First-principles data

Q: What does GGA-PBEsol give for CuPt-type GaAs$_{0.5}$Sb$_{0.5}$ (-2.25% biaxial strain in the (0001) plane)?
A: The average volume per atom is 24.8 A^3/atom.

Task: estimate the GGA-PBEsol result for an atomically thin sheet of VSeTe (remark: doubtful).
Answer: E$_{vac}$ − E$_F$ 5.29 eV

Task: estimate the PBEsol+D3(BJ) result for In6Al2P7As (space group P3m1).
Answer: effective mass of electrons 0.08 m₀

Q: What does HSE give for Cs4P2S5 (space group Cm) (on the lattice of Cs4V2S5)?
A: The theoretical direct gap E$_g$,dir is 2.892 eV.

Q: What does GGA-PBEsol give for the lithium lanthanum antimonide LiLaSb$_2$ (space group P4/nmm, no. 129) (-1.5% biaxial strain in the (001) plane)?
A: The average volume per atom is 25.4 A^3/atom.

Task: estimate the GGA-PBEsol result for the tin carbide Sn$_5$C$_3$ (space group Pmm2, no. 25).
Answer: density 6.758 g/cm^3, avg. NN distance r$_{NN}$ 2.278 Å, unit-cell parameter a 3.566 Å, unit-cell parameter b 8.047 Å, lattice parameter c 5.391 Å and mean distance between the Sn site and its first-shell neighbors 2.366 Å

Task: estimate the AM05 result for the Ni-Cu-Sn compound Ni$_3$Cu$_3$Sn$_2$ (space group Pm, no. 6).
Answer: theoretical electronic band gap 0.00 eV

Q: What does GGA-PBEsol give for SnGe$_2$SiO$_8$ (space group P3m1, no. 156) (remark: without LO-TO splitting)?
A: The maximum zone-center phonon frequency (no LO-TO splitting) is 1129 cm-1.

Q: What does GGA-PBEsol give for the Sc-Bi compound ScBi (space group Fm$\bar{3}$m, no. 225) (on the lattice of ScSb)?
A: The theoretical electronic band gap is 0.00 eV.

Task: estimate the HSEsol result for the lead aluminum titanium oxide PbAl$_2$TiO$_6$ (space group P4/mmm, no. 123).
Answer: theoretical electronic band gap 1.20 eV

Q: What does PET-OMat-S (machine-learned potential) give for the Ni-Fe compound NiFe (space group P4mm, no. 99) (-1% biaxial strain in the (001) plane)?
A: The energy difference ΔE with respect to the unstrained lattice is 1.651 meV per atom and the avg. in-plane stress (+ = tension) is -2.434 GPa.

Task: estimate the GW (G0W0 from PBEsol) result for the lithium silver oxide Li$_7$AgO$_4$ (space group P$\bar{4}$3m, no. 215).
Answer: theoretical electronic band gap 4.07 eV

Q: What does vdW-DF-cx give for Rh?
A: The C44 is 208.4 GPa.
As measured, it has a C44 of 184 GPa (fcc, 300 K).

Q: What does PBE+D3(BJ) give for rhombohedral Bi2SSeTe (space group R3m) (biaxially strained by -0.5% in the (0001) plane)?
A: The average volume per atom is 28.7 A^3/atom.

Task: estimate the PET-OMAD-S (machine-learned potential) result for Cd2ZnS2Se (space group P3m1).
Answer: E$_f$ -0.63 eV/atom

Task: estimate the SevenNet-l3i5 (machine-learned potential) result for the strontium mercury fluoride SrHgF$_3$ (space group R3c, no. 161).
Answer: average volume per atom 19.6 A^3/atom

Q: What does AM05 give for ordered Cd$_{0.5}$Hg$_{0.5}$S (space group R$\bar{3}$m, no. 166)?
A: The E$_f$ is -0.19 eV/atom.

Q: What does DFT-LDA give for ilmenite TiNiO3 (space group R-3)?
A: The largest atomic spin magnetic moment is 0.000 μB.
In the lab, it shows an ordered moment of 2.25 μB (powder, for Ni, neutron diffraction).

Task: estimate the GGA-PBEsol result for the rhenium molybdenum oxide Re$_2$MoO$_9$ (space group Cmmm, no. 65).
Answer: average volume per atom 14.7 A^3/atom

Q: What does GGA-PBEsol give for the rubidium cobalt selenide Rb$_2$CoSe$_2$ (space group Ibam, no. 72) (on the lattice of Cs2CoSe2)?
A: The net magnetic moment μ is 0.60 μB per atom.

Task: estimate the GGA-PBEsol result for the Mo-Co-Ni-Sn compound Mo$_4$Co$_3$Ni$_5$Sn$_4$ (space group P$\bar{4}$3m, no. 215) (remark: doubtful: it includes the strain energy of another functional's geometry).
Answer: E$_f$ 0.09 eV/atom

Q: What does GGA-PBE give for MnFePtNi (space group Pmmm) (+3% uniaxial strain along [100])?
A: The unit-cell parameter a is 3.768 Å, the unit-cell parameter b is 3.720 Å, the lattice parameter c is 3.754 Å, the density is 11.50 g/cm^3, the avg. NN distance r$_{NN}$ is 2.642 Å and the shortest Fe–X distance (X in the first shell) is 2.642 Å.

Q: What does GGA-PBE give for the tantalum phosphide TaP (space group P$\bar{6}$m2, no. 187)?
A: The average volume per atom is 15.9 A^3/atom.

Q: What does r2SCAN+rVV10 give for 2H-CuInO$_2$ (space group P6$_3$/mmc, no. 194) (-3.6% biaxial strain in the (0001) plane)?
A: The average volume per atom is 12.9 A^3/atom.
In the lab, unstrained CuInO2 (R-3m) shows a volume of 13.60 Å³/atom (diffraction).